Simulation summary

Formula & Space group & System & Theory & Remark & Result & experiment \\
\hline
K₂CaI₂Br₂ & Cm & - & DFT-r2SCAN & - & formation energy -2.1 eV per atom & - \\
ScGe₂TaO₆ & Amm2 & - & PET-OMAD-S (machine-learned potential) & - & lowest optical phonon at the zone centre (negative if imaginary) 80.26 cm⁻¹ & - \\
mercury beryllium sulfide HgBeS₂ & Cm & - & BEEF-vdW & - & volume 20 Å³ per atom & - \\
Cs3H2F & P-3m1 & - & vdW-DF-cx & - & elastic constant C33 22.79 GPa; elastic constant C44 12.00 GPa; Poisson's ratio (Hill average) 0.225; longitudinal speed of sound in a polycrystal 2.573 km/s; transverse speed of sound in a polycrystal 1.533 km/s; elastic Debye temperature 163.8 K & - \\
iridium palladium nickel silicide IrPdNi₂Si₂ & P4mm & - & DFT-PBEsol & - & calculated band gap 0.0 eV & - \\
barium lutetium oxide Ba₃Lu₄O₉ & R32 & +1% equibiaxial strain in (0001) & r²SCAN+D3(BJ) & - & mean electronic relative permittivity 4.007; long-wavelength refractive index (mean over directions) 2.002; birefringence (extraordinary less ordinary index) 0.035 & - \\
HfZrPtSe6 & Cm & - & TASK & - & electron effective mass 1.17 electron masses & - \\
Cr-Pt compound Cr₂Pt₃ & I4/mmm & - & DFT-HSE06 & doubtful: it relaxed to a cell whose proportions differ from the given one's by over 8% & calculated band gap 0.0 eV & - \\
Ta₂Ti₂GeSi & P4mm & sheared by +1.5% between the [110] and [001] axes & DFT-PBEsol & without LO-TO splitting & highest zone-center phonon 419 cm⁻¹ & - \\
Ba₂SrAl₂AsP₃ & Cm & - & DFT-r2SCAN & doubtful & hole mass (harmonic mean over directions) 0.436 m_e & - \\
hafnium nitride Hf₄N & Cmmm & - & PET-OMat-S (machine-learned potential) & - & volume 19 Å³ per atom & - \\
Al3Ge & Pm-3m & - & DFT-r2SCAN & doubtful & phonon-limited resistivity at 300 K 6 μΩ cm & - \\
SrAuIn2Ge & I4mm & - & DFT-r2SCAN & - & density of states within about 0.2 eV of the Fermi level 0.235 states/eV per atom; Drude plasma energy (mean over directions) 4.433 eV; Drude plasma energy (in the basal plane) 5.057 eV; Drude plasma energy (along c) 2.795 eV; resistivity times mean free path, ρλ (mean over directions) 23.74 10⁻¹⁶ Ω m²; resistivity times mean free path, ρλ (in the basal plane) 18.44 10⁻¹⁶ Ω m² & - \\
spinel Mg₂GeO₄ & - & -3% axial strain in the [001] direction & vdW-DF2 & without LO-TO splitting & highest zone-center phonon 691 cm⁻¹ & unstrained Mg2GeO4 (Fd-3m): highest zone-centre phonon 777 cm⁻¹ (powder, Raman) \\
titanium vanadium molybdenum oxide TiV₂MoO₆ & R3 & -1.2% equibiaxial strain in (11-20) & r²SCAN+rVV10 & doubtful & magnetic moment 0.2 μB per atom & - \\
Y-Cu-In compound Y₂CuIn & Fm-3m & - & DFT-r2SCAN & - & lowest optical phonon at the zone centre (negative if imaginary) 48.35 cm⁻¹ & - \\
Sr2K2NiO2Te2 & I4/mmm & - & MACE-MPA-0 (machine-learned potential) & not the ground state & volume 26 Å³ per atom & - \\
barium ruthenium nitride Ba₂RuN₂ & I4/mmm & - & DFT-HSE06 & - & calculated smallest direct gap 0.396 eV & - \\
zirconium platinum silicide ZrPtSi₂ & R-3m & - & DFT-PBEsol & - & formation energy -0.8 eV per atom & - \\
calcium lanthanum lithium sulfide CaLaLiS₃ & C2/m & - & DFT-PBEsol & - & bulk modulus 52 GPa & - \\
La₆AsPSe₄ & C2/m & - & PET-OMat-S (machine-learned potential) & without LO-TO splitting & highest zone-center phonon 241 cm⁻¹ & - \\
Mg-Y-Al compound Mg₂Y₃Al & P-3m1 & - & DFT-PBEsol & - & calculated band gap 0.0 eV & - \\
TiNbV4 & F-43m & on the lattice of TiNbCr4 & DFT-r2SCAN & without LO-TO splitting & highest zone-center phonon 404 cm⁻¹ & - \\
Sc3AlO & Pm-3m & - & r²SCAN+rVV10 & - & calculated band gap 0.0 eV & - \\